Simulation summary

crystal  symmetry  experimental value  theory  remark  bulk elastic modulus [GPa]
gallium antimonide  -  bulk modulus 56.1 GPa (4-coordinated)  PBEsol+D3  -  53
Sn3SiGe2  Imm2  -  PET-OMAD-S (machine-learned potential)  -  52
Ga3InSb4  P-43m  -  PBE  -  42
GaIn2Se3  Cm  -  PET-OMat-S+D3(BJ) (machine-learned potential)  -  29
rock-salt hafnium nitride  Fm-3m  bulk modulus 260 GPa  r²SCAN  -  292
FePdAs2Se2  P21  -  MACE-MPA-0 (machine-learned potential)  -  104
chalcopyrite zinc germanium arsenide  I-42d  -  r²SCAN  -  70
In2Sc3N5  C2/m  -  PET-MAD-S 1.6 (machine-learned potential)  -  191
Si3As4  P-43m  -  RPBE  -  53
Zn4CdS4Se  R3m  -  Stillinger-Weber (force field)  -  83
InGaSeTe  Cm  -  PET-OMAD-S+D3(BJ) (machine-learned potential)  doubtful: it relaxed to a cell whose proportions differ from the given one's by over 8%  43
Cd2Hg3Se2Te3  Imm2  -  Stillinger-Weber (force field)  -  46
Cs2FI  P4/mbm  -  PBEsol  -  13
InGaSe3  R3m  -  PBE+D4  -  38
As2SSe2  Cm  -  MACE-MPA-0+D3(BJ) (machine-learned potential)  -  22
Ge4S2SeTe  Cm  -  PET-OMat-S (machine-learned potential)  doubtful: it relaxed to a cell whose proportions differ from the given one's by over 8%  29
gallium arsenide  -  bulk modulus 75 GPa (cubic)  PBEsol+D3  -  74
ZrHf2S4Se2  C2/m  -  r2SCAN+D3(BJ)  -  36
TaNbN2  P-6m2  -  PBE  -  329
potassium lutetium tetrafluoride  R-3m  -  PBEsol  -  58
Pb6SeTe5  P-3m1  -  MACE-MPA-0 (machine-learned potential)  -  39
AlGaIn2AsP3  Cm  -  PET-OMAD-S (machine-learned potential)  -  69
AuCoFe2  Pmmm  -  PET-OMat-S (machine-learned potential)  -  119
HgZn3Te4  P-43m  -  Stillinger-Weber (force field)  -  53
Sr4Se3S  Pm-3m  -  LDA  -  52
Ge7C  P-43m  -  GFN1-xTB (tight binding)  -  84
Zr2O2STe  P21  -  LDA  -  132
CoPd2Ni  Pmm2  -  MACE-MPA-0 (machine-learned potential)  -  182
Y2CN3Br  Cmmm  -  MACE-MPA-0 (machine-learned potential)  -  90
MgCd3SSeTe2  Pmm2  -  PBEsol  -  46
InAgK2Cl6  Fm-3m  -  LDA  -  39
Ca4F6BrCl  Pm  -  PBEsol  -  44